Within PET-MAD-S 1.6 (machine-learned potential), ZnCa₄Sr₃ [#123] is found to have a volume per atom of 42.3 Å3/atom. Within PBEsol, Ti₂Zr₂C₃ [#12] is found to have a volume per atom of 13.1 Å3/atom. Ga₂Pd₂LaBa [#164] was studied in PBEsol, where its volume per atom equals 23.8 Å3/atom. Within r2SCAN, Ag₄Si₂TeSe₅ [#8] is found to have a volume per atom of 25.7 Å3/atom. Within r2SCAN, GaInAl₄P₄As₂ [#8] is found to have a volume per atom of 22.0 Å3/atom. Within r2SCAN, Fe2MoMn [Immm] (remark: doubtful) is found to have a volume per atom of 12.5 Å3/atom. Within SevenNet-l3i5+D3(BJ) (machine-learned potential), Cd₅Se₃Te₂ [#44] is found to have a volume per atom of 30.9 Å3/atom. MoCaO₄ [#13] was studied in r2SCAN, where its volume per atom equals 12.9 Å3/atom. In experiments on MoCaO4 (I41/a), the volume is 12.98 Å³/atom (diffraction). CoCu [R-3m] was studied in PET-OMat-S (machine-learned potential), where its volume per atom equals 11.3 Å3/atom. AuTa [#123] was studied in PBEsol, where its volume per atom equals 17.0 Å3/atom. Within r²SCAN-L, Y₂LaB₆ [#166] is found to have a volume per atom of 12.9 Å3/atom. Within r2SCAN, CoLuO₃ perovskite is found to have a volume per atom of 10.0 Å3/atom. Experiment gives it a volume of 10.01 Å³/atom (diffraction). Ca₃PClI₂ [#123] was studied in r²SCAN-L, where its volume per atom equals 30.8 Å3/atom. Within SevenNet-0 (machine-learned potential), Li2ZnHfS4 [P-42m] is found to have a volume per atom of 21.8 Å3/atom. Within EAM (force field), Mo₃W₅ [#123] is found to have a volume per atom of 15.9 Å3/atom. Within r2SCAN, Co₄Fe₄SiGe₃ [#6] is found to have a volume per atom of 11.8 Å3/atom. Hg₂GeTe₄ [#5] was studied in PBEsol, where its volume per atom equals 31.7 Å3/atom. In₂MgS₂Te₂ [#5] was studied in r2SCAN, where its volume per atom equals 30.9 Å3/atom. Within PET-OMat-S (machine-learned potential), Y₂S₂Te [#71] is found to have a volume per atom of 30.4 Å3/atom. In₃AsSSe₂ [#31] was studied in PBEsol, where its volume per atom equals 28.3 Å3/atom. Within PET-MAD-S 1.6+D3(BJ) (machine-learned potential), Sr2ZnSb2 [Cmc21] is found to have a volume per atom of 31.3 Å3/atom. Within PET-OMat-S (machine-learned potential), Ni8Pd2AlGa5 [I4/mmm] is found to have a volume per atom of 12.5 Å3/atom. Within rigid-ion Morse (force field), ZnO [#8] is found to have a volume per atom of 11.6 Å3/atom. When ZnO (P63mc) is measured, the volume is 11.90 Å³/atom (293 K, diffraction). Within MACE-MPA-0 (machine-learned potential), Ga₃Zn₂AuY₃ [#189] is found to have a volume per atom of 20.5 Å3/atom.